First-principles data

Cu₂O₄Zn in Fd3̄m | DFT-PBEsol | volume: 10 Å³ per atom
NSc₃Zn in R3̄c | DFT-r2SCAN | volume: 17 Å³ per atom
Hf₂O in Pnnm | DFT-PBEsol | volume: 15 Å³ per atom
CoCu₃Ni in Cm | DFT-r2SCAN | volume: 11 Å³ per atom
U2Pd2Sn in P4/mbm | DFT-PBEsol | volume: 21 Å³ per atom
Ga₂GeSe in I4̄2d | vdW-DF3-opt1 | volume: 24 Å³ per atom
Cd₃SSe₂ in Cc | DFT-r2SCAN | volume: 28 Å³ per atom
Ga₂PdSiSr in C2 | HISS | volume: 19 Å³ per atom
pyrite-type O₂Pb in Pa3̄ | DFT-r2SCAN | volume: 13 Å³ per atom [experiment: O2Pb (P42/mnm): volume 13.87 Å³/atom (diffraction)]
FeNiZn2 in P4/mmm | PET-OMat-S (machine-learned potential) | volume: 12 Å³ per atom
Co₂Ni₅Rh₄ in P1̄ | DFT-PBEsol | volume: 12 Å³ per atom
CdAl4As4Se in R3m | DFT-r2SCAN | volume: 24 Å³ per atom
CaCdO₆TeZn in R3 | SevenNet-0 (machine-learned potential) | volume: 13 Å³ per atom
Pd₂Ta in I4/mmm | optB88-vdW | volume: 16 Å³ per atom [experiment: Pd2Ta (Immm): volume 15.36 Å³/atom (diffraction)]
In3GaAl2As2P4 in Cm | PET-OMAD-S (machine-learned potential) | volume: 24 Å³ per atom
At₇IPb₄ in Cm | r²SCAN+rVV10 | volume: 44 Å³ per atom
GaInN₅Sc₃ in Imm2 | DFT-PBEsol | volume: 11 Å³ per atom
InPd₆Zr in P4/mmm | DFT-PBEsol | volume: 16 Å³ per atom
MoNi₈V in P4/m | HISS | volume: 11 Å³ per atom
Yb6O6SeS2 in P-31m | MACE-MPA-0 (machine-learned potential) (remark: doubtful: it relaxed to a cell whose proportions differ from the given one's by over 8%) | volume: 18 Å³ per atom
In5NP3Sb in Cm | DFT-PBEsol | volume: 25 Å³ per atom
MoIr in P4/mmm | DFT-r2SCAN | volume: 15 Å³ per atom [experiment: MoIr (Pmma): volume 14.64 Å³/atom (diffraction)]
AgCo₂Ru in P3m1 | DFT-PBEsol | volume: 13 Å³ per atom
AlCo₃Cu in P2/m | EAM (force field) | volume: 12 Å³ per atom